Calculated properties

U2O2Se in P-3m1; r2SCAN; formation energy per atom: -2.89 eV atom⁻¹
Y3Ga3Al in Cmcm; r2SCAN; formation energy per atom: -0.69 eV atom⁻¹
Mg1 Mn5 O8 in I-4m2, tetragonal; r2SCAN+U; formation energy per atom: -2.20 eV atom⁻¹
Ge2 Mn2 Y1 in I4/mmm, tetragonal, spin polarisation off; r2SCAN; formation energy per atom: -0.17 eV atom⁻¹
Al3 Fe1 Ta2 in Pbcm, orthorhombic; r2SCAN; formation energy per atom: -0.39 eV atom⁻¹
delta-SrSiO3; r2SCAN; formation energy per atom: -3.25 eV atom⁻¹; vs measured: SrSiO3 (C2/c): formation enthalpy = -1601 kJ/mol, or -3.319 eV/atom (298 K)
Pt3 Si2 Tm1 in C2/m, monoclinic; r2SCAN; formation energy per atom: -1.10 eV atom⁻¹
Ca2 Mn3 O8 in C2/m, monoclinic; r2SCAN; formation energy per atom: -2.52 eV atom⁻¹
Na8 Sb4 Sn1 in Fd-3m, cubic; r2SCAN+rVV10; formation energy per atom: -0.51 eV atom⁻¹
Ba5 O1 S4 in I4, tetragonal; r2SCAN+rVV10; formation energy per atom: -2.46 eV atom⁻¹
Bi3 Ge6 O18 W1 in P1, triclinic; r2SCAN; formation energy per atom: -1.61 eV atom⁻¹
As2 Hg1 O7 Sr1 in P-1, triclinic; r2SCAN; formation energy per atom: -1.66 eV atom⁻¹
K2HfF6 in C2/c; r2SCAN; formation energy per atom: -3.71 eV atom⁻¹
Cu1 Mg1 Zr2 in P4/mmm, tetragonal; revTPSS; formation energy per atom: 0.01 eV atom⁻¹
Bi2TeS2 in Pnma; r2SCAN+rVV10; formation energy per atom: -0.34 eV atom⁻¹
Cu63Sn in Fm-3m; r2SCAN; formation energy per atom: 0.01 eV atom⁻¹
Cr1 In3 O6 in R-3, rhombohedral; r2SCAN; formation energy per atom: -1.98 eV atom⁻¹
In31 Pt1 Sb32 in P-43m, cubic; r2SCAN+rVV10; formation energy per atom: -0.18 eV atom⁻¹
Hg2CdSe2S in Cmc21; r2SCAN+rVV10; formation energy per atom: -0.39 eV atom⁻¹
HfMnPt6 in Fm-3m; r2SCAN; formation energy per atom: -0.83 eV atom⁻¹
HfPd3 in Pm-3m; r2SCAN; formation energy per atom: -0.86 eV atom⁻¹; vs measured: HfPd3 (P63/mmc): formation enthalpy = -354 kJ/mol
La1 Pd6 Sn4 in P-6m2, hexagonal; r2SCAN; formation energy per atom: -0.67 eV atom⁻¹
Ag24NbSb7S32 in Cm; r2SCANh; formation energy per atom: -0.26 eV atom⁻¹
Cr1 Ga1 Se3 in Pnma, orthorhombic; r2SCAN; formation energy per atom: -0.80 eV atom⁻¹
ordered Cd0.2Zn0.8O in I-4m2, tetragonal; HSE06; formation energy per atom: -1.41 eV atom⁻¹
Mg1 O6 Si2 V1 in C2/c, monoclinic; r2SCAN+U; formation energy per atom: -2.94 eV atom⁻¹
Cu3 Pt4 Si1 in I4/mmm, tetragonal; r2SCAN; formation energy per atom: -0.36 eV atom⁻¹
Ca1 Ge1 O3 in C2/c, monoclinic; HSE06; formation energy per atom: -2.36 eV atom⁻¹; vs measured: Ca1 Ge1 O3 (triclinic, P-1): formation enthalpy = -1285.3 kJ/mol (298 K)
cubic perovskite KCaF3; r2SCAN; formation energy per atom: -3.69 eV atom⁻¹
In1 Mg4 in P2_1/m, monoclinic; r2SCAN; formation energy per atom: -0.08 eV atom⁻¹
Ba2 Rh12 Sb7 in P-6, hexagonal; r2SCAN; formation energy per atom: -0.54 eV atom⁻¹
Hf1 Sn1 Ti2 in Cmcm, orthorhombic; r2SCAN; formation energy per atom: -0.34 eV atom⁻¹